r2SCAN meta-GGA run on Rb₂Ba₃Mo₃Re₂O₂₀ (I4₁/a) finished: calculated minimum vertical gap between the valence and conduction bands = 3.57 eV
the study of adsorption in HSE06 (starting from r²SCAN's structures) run on BaAgCuSiSe₄ (I-4), (100) face, slab: large finished: HSE06 adsorption energy of CO = -0.34 eV
r²SCAN+rVV10 run on Ni₄Sn₃Sb (Pmm2) finished: formation energy per atom = -0.27 eV/atom
r2SCAN meta-GGA run on Y₂BeAl₂O₇ (P-42₁m) finished: atomic volume = 11.5 Å³ per atom
HSE06 hybrid DFT run on Na26Li2Mg24RhBi25 (P2) finished: calculated VBM–CBM gap = 0.00 eV
r2SCAN meta-GGA run on Li₅V₁₂O₃₀ (C2/m) finished: formation energy per atom = -2.56 eV/atom
r2SCAN meta-GGA run on Sr₁₅Ti₁₆GeO₄₈ (Fmm2) finished: formation energy per atom = -3.38 eV/atom
HSE06+D3 run on α-SnO (P4/nmm) finished: atomic volume = 16.4 Å³ per atom [lab value: volume 17.46 Å³/atom (diffraction)]
r2SCAN meta-GGA run on Al₃W₄N₈ (P6₃/mmc), (0001) face finished: work function φ = 4.46 eV
r²SCAN+rVV10 run on Al4Ge3Sb4SiO24 (Pmm2) finished: bulk modulus = 244 GPa
r2SCAN meta-GGA run on La₃YO₅Te (P3m1) finished: net spin moment = 0.00 Bohr magnetons per atom
r2SCAN meta-GGA run on Sn₂GeO₆ (P4₂/mnm), (110) face finished: VBM depth below vacuum = 7.80 eV